Simulation summary

According to DFT-r2SCAN, MoRh (P-6m2) (remark: without LO-TO splitting) has an ω_max(Γ) of 196 cm⁻¹. According to DFT-HSE06, InGa2PSb2 (P3m1) has an average DOS within approximately ±0.2 eV of the Fermi level of 0.048 states/eV per atom. According to DFT-r2SCAN, BaCrNiAs2 (I-4m2) (remark: doubtful) has an a-axis length of 3.994 Å, a c lattice constant of 13.22 Å, a density of 6.266 g/cm3, a mean NN distance of 2.625 Å, a shortest As nearest-neighbour distance of 2.426 Å and a distance from arsenic to the furthest atom in its first coordination sphere of 2.426 Å. According to DFT-r2SCAN, Ti2GaS (R3m) (remark: without LO-TO splitting) has an ω_max(Γ) of 405 cm⁻¹. At the HSEsol level, C54 TiSi2 (Fddd) (+1.6% biaxial strain in the (100) plane) shows an average DOS within approximately ±0.2 eV of the Fermi level of 0.299 states/eV per atom. At the G0W0+BSE level, ilmenite-type LiAsO3 shows an electron–hole binding energy of the lowest direct excitonic state of 0.927 eV, a first bright exciton energy E_X of 6.191 eV and a n(589 nm) with excitonic effects of 1.896. At the MS0 level, BaSr2Pb3S6 (C2/m) (remark: doubtful: it includes the strain energy of another functional's geometry) shows a ΔE_f of -1.41 eV/atom. According to DFT-HSE06, wurtzite GaP (P63mc) (+3.6% biaxial strain in the (10-10) plane) has a computed E_g of 1.73 eV. In experiments on GaP (P63mc), the band gap is 2.19 eV (nanostructure, film, 10 K, photoluminescence excitation). At the DFT-PBEsol level, CsAgF6 (R-3m) (at 1.5 GPa) shows a min. optical phonon freq. at Γ (imag. as negative) of -46.15 cm⁻¹, a relative permittivity ε_r (electronic contribution, averaged over directions) of 2.989 and an isotropically averaged refractive index n(λ → ∞) of 1.729. At the DFT-PBEsol level, Ni5PtCu4Ga2 (C2/m) shows a volume per atom of 11.6 Å³ per atom. At the DFT-PBEsol level, HgBe4STe4 (R3m) shows a volume per atom of 22.6 Å³ per atom. According to DFT-r2SCAN, MgHfZn4 (P6/mmm) has a ρ_ph(300 K) in the ab plane of 11.38 μΩ-cm, a phonon-limited resistivity along the c axis at 300 K of 10.44 μΩ-cm, a dimensionless electron–phonon coupling λ_el-ph of 0.277 and an electron MFP at 300 K of 12.67 nm. At the DFT-HSE06 level, Sn7C (Pmm2) (-0.75% uniaxial strain along [001]) shows a min. optical phonon freq. at Γ (imag. as negative) of 37.02 cm⁻¹. At the DFT (LDA) level, Sc3Te2Se (P-3m1) shows an incompressibility of 81 GPa. According to DFT-HSE06, Cd2SeTe (R3m) has a computed E_g (direct) of 0.990 eV. At the r2SCANh level, InGaS2 (P21/m) (+1.6% biaxial strain in the (010) plane) shows a computed E_g (direct) of 2.099 eV.